{"formula": "NbWMo₂", "sg": "Fm-3m", "xc": "PET-OMat-S (machine-learned potential)", "mean atomic volume [Å³ per atom]": 16.4}
{"formula": "AlAs", "xc": "optB86b-vdW", "mean atomic volume [Å³ per atom]": 23.3, "lab value": "volume 22.67 Å³/atom (diffraction)"}
{"formula": "TaTi4C5", "sg": "I4/mmm", "xc": "PBEsol", "near-Fermi-level density of states (DOS, window half-width ≈ 0.2 eV) [states/eV per atom]": 0.228}
{"formula": "TiNb₂MoCo₈", "sg": "P-4m2", "xc": "r2SCAN", "remark": "doubtful", "near-Fermi-level density of states (DOS, window half-width ≈ 0.4 eV) [states/eV per atom]": 1.081, "electron spin polarization in an energy window around EF [%]": -18.63, "largest local spin magnetic moment μ_spin [Bohr magnetons]": 1.761}
{"formula": "ZrCl₄", "sg": "P2/c", "xc": "PBE+D3(BJ)", "remark": "without LO-TO splitting", "top zone-centre optical mode [cm^-1]": 396}
{"formula": "geikielite (MgTiO₃)", "sg": "R-3", "case": "-2% biaxial strain in the (0001) plane", "xc": "PBE", "calculated bandgap energy [eV]": 3.55, "lab value": "unstrained MgTiO3 (geikielite, R-3): band gap 3.7 eV"}
{"formula": "ZrV₂SSe₅", "sg": "P3m1", "xc": "SevenNet-l3i5 (machine-learned potential)", "remark": "doubtful: it includes the strain energy of another functional's geometry", "formation enthalpy [eV per atom]": -0.84}
{"formula": "Mg2SiO4", "sg": "P-3m1", "xc": "MACE-MPA-0 (machine-learned potential)", "mean atomic volume [Å³ per atom]": 10.9, "lab value": "Mg2SiO4 (Pnma): volume 10.37 Å³/atom (295 K, diffraction)"}